Crystal; Space group; System; Theory; Result; lab value
Ge9Si5; R3m, rhombohedral; -0.8% biaxial strain in the (0001) plane; PBEsol; theoretical band gap 0.31 eV; -
1T'-TaTe2; C2/m; -1.5% biaxial strain in the (001) plane; r2SCAN+D3(BJ); "density of states within about 0.2 eV of the Fermi level 0.333 states/eV per atom; energy relative to the unstrained cell 3.915 meV/atom; mean in-plane stress, positive in tension -1.619 GPa"; -
B2CS; R3m; -; PBE0@PBE; theoretical smallest direct gap 4.717 eV; -
Sn2SiGeO8; P1; +1.6% biaxial strain in the (010) plane; PBE0; theoretical smallest direct gap 4.967 eV; -
Ga2SiTe; P3m1, trigonal; +2% biaxial strain in the (0001) plane; r2SCAN+rVV10; volume 26.4 Å³/atom; -
NaSr2AsCl2; P-6m2, hexagonal; -; PBEsol; formation energy -1.61 eV/atom; -
indium monotelluride (InTe); R3m, rhombohedral; at 1.5 GPa; PET-MAD-S 1.6+D3(BJ) (machine-learned potential); volume 33.5 Å³/atom; InTe (Fm-3m) at ambient pressure: volume 29.22 Å³/atom (diffraction)
LaYTaNbO8; P2; +1.5% biaxial strain in the (001) plane; CHGNet 0.3.0+D3(BJ) (machine-learned potential); "energy relative to the unstrained cell 2.984 meV/atom; mean in-plane stress, positive in tension 2.268 GPa"; -